DFT results

Pd-Ga compound Pd$_{2}$Ga (I4/mcm) by hybrid DFT (HSE06) -> bulk modulus 146 GPa
Nb-Ni-Al compound NbNi$_{2}$Al (P4/mmm) by HSE12s -> calculated band gap 0.00 eV [experiment: NbNi2Al (Fm-3m): band gap = 0 eV (a metal, no gap)]
InSbS$_{2}$ (R3m) by hybrid DFT (HSE06) (remark: doubtful: it includes the strain energy of another functional's geometry) -> energy of formation -0.22 eV per atom
Sc-Pt-Pb compound ScPt$_{2}$Pb (Cmcm) by hybrid DFT (HSE06) -> density of states within about 0.2 eV of the Fermi level 0.346 states/eV per atom
ZnSnAsP (I2$_{1}$2$_{1}$2$_{1}$), +2.4% uniaxial strain along [100] by DFT (r2SCAN) -> mean electron mass 0.05 electron masses
NiRe2O8 (P-3), spins 120° spiral by hybrid DFT (HSE06) -> net moment 0.00 μB per atom
In$_{3}$Al$_{2}$P$_{3}$Sb$_{2}$ (Imm2) by DFT (r2SCAN) -> volume 26.9 Å³ per atom
CdSc2SnO6 (R3), on the lattice of MgSc2SnO6 by DFT (PBEsol) -> mean electron mass 0.42 electron masses